Calculated properties

We ran DFT-r2SCAN on bixbyite In2O3 in Ia-3 (carriers: electrons, level: amset, length: 16, thickness: 5, oxide: 1, gates: 2, supply: 0.7, off: -8) and found that its NMOS subthreshold slope is 67 mV per decade, its n-channel DIBL coefficient is 41 mV/V, its electron mobility along the channel is 434 cm²/(V s) and its polar optical phonon scattering rate of channel electrons is 18.6 per ps.
When Ba2SiO4 in #62 is calculated with an estimate of Ce³⁺'s light (PBEsol ΔSCF and a learned potential's force constants, scaled to measurement), the est. Ce(III) 5d-to-4f transition energy in emission is 2.22 eV.
When AlCuFe in #129 is calculated with DFT-r2SCAN, the net magnetization is 0.77 Bohr magnetons per atom.
When NiTh2Si3 in #69 is calculated with DFT-r2SCAN, the average formation energy E_f for a vacancy set is 2.11 eV.